r²SCAN+rVV10 run on Ba2BeSi3 [Imm2] finished: total magnetic moment per atom = 0.00 μ_B/atom
r²SCAN+D4 run on HgZnCl4 [No. 82] finished: volumetric mass density = 4.19 g/cm³, E_hull (compound itself excluded from the hull) = 40 meV/atom
r²SCAN+rVV10 run on NaAsSeS [Cc] finished: volume per atom = 24.2 A^3/atom
r²SCAN+rVV10 run on InHSeS [Cmc21] finished: total magnetic moment per atom = 0.00 μ_B/atom
r2SCAN run on SrNi4Ge4 [I4/m] finished: total magnetic moment per atom = 0.00 μ_B/atom
HSE06+D3 run on tungsten dichloride dioxide [No. 9] finished: computed minimum direct band gap = 3.38 eV, volumetric mass density = 4.71 g/cm³; vs observed: band gap 2.8 eV (UV-vis diffuse reflectance); WO2Cl2 (orthorhombic): density 4.67 g/cm³ (298 K)
r²SCAN+rVV10 run on LiSiF5 [C2/c] (remark: without LO-TO splitting) finished: maximum zone-center phonon frequency (no LO-TO splitting) = 848 cm⁻¹
r2SCAN run on Si8BAs [No. 82] finished: volume per atom = 18.5 A^3/atom
r²SCAN+rVV10 run on NaTlTe2 [No. 166] finished: total magnetic moment per atom = 0.00 μ_B/atom
r²SCAN+rVV10 run on Li10AuN3 [No. 47] finished: formation energy from the elements = -0.42 eV/atom
PBEsol run on MgAlSiN3 [No. 9] finished: k²_max (thickness-shear mode) = 11.1 %, maximum effective transverse piezoelectric coefficient e31,f = 1.42 C m⁻², maximum piezoelectric energy-harvesting FOM (e31,f)²/(ε_0ε_r) = 19.1 GPa
HSE06 run on strontium niobium oxynitride [No. 46] finished: total magnetic moment per atom = 0.00 μ_B/atom
r2SCAN run on Ta3Ru4Rh2B6 [No. 1] finished: smallest principal value of the plasma frequency tensor = 1.22 eV, ωp (maximum over directions) = 1.73 eV, ρλ product = 30.6 10⁻¹⁶ Ω m², resistivity times electron mean free path along the axis where the product is smallest = 23.7 10⁻¹⁶ Ω m², worst-axis ρλ product = 43.4 10⁻¹⁶ Ω m², RMS Fermi velocity vF,rms = 1.30 10⁵ m/s
HSE06 run on SbIF2 [No. 8] finished: computed bandgap energy = 3.47 eV
r2SCAN run on Th3Ir [No. 121] finished: total magnetic moment per atom = 0.00 μ_B/atom
r²SCAN+rVV10 run on CuTe2I [P21/c] finished: volume per atom = 31.3 A^3/atom; vs observed: volume 30.99 Å³/atom (diffraction)
r2SCAN run on Ti3Os [No. 223] finished: volumetric mass density = 8.87 g/cm³, cohesive energy (E_coh) = 5.86 eV/atom, total DOS at the Fermi energy = 1.124 per eV per atom
r²SCAN+D4 run on Li2HgO2 [No. 139] (remark: without LO-TO splitting) finished: maximum zone-center phonon frequency (no LO-TO splitting) = 667 cm⁻¹
r²SCAN+D4 run on GaPH3I3 [R3] finished: total magnetic moment per atom = 0.00 μ_B/atom
phonons alone in PBEsol, at 300 K run on Ta2CP [No. 194] finished: electron λ_mfp(300 K) = 8.8 nm
an optimally tuned hybrid (PBE-based, with a spin-orbit correction) run on BiBO3 [R-3c] finished: computed Eg,dir − Eg,fund (OT hybrid functional) = 0.00 eV
r2SCAN run on vanadyl arsenate [No. 62] finished: volume per atom = 13.0 A^3/atom; vs observed: VO(AsO4) (P21/c): volume 11.92 Å³/atom (298 K, diffraction)
r²SCAN+rVV10 run on Cu2ZrBr6 [No. 147] finished: volume per atom = 26.8 A^3/atom
r²SCAN+rVV10 run on Mg(ClO2)2 [P21/c] finished: formation energy from the elements = -0.78 eV/atom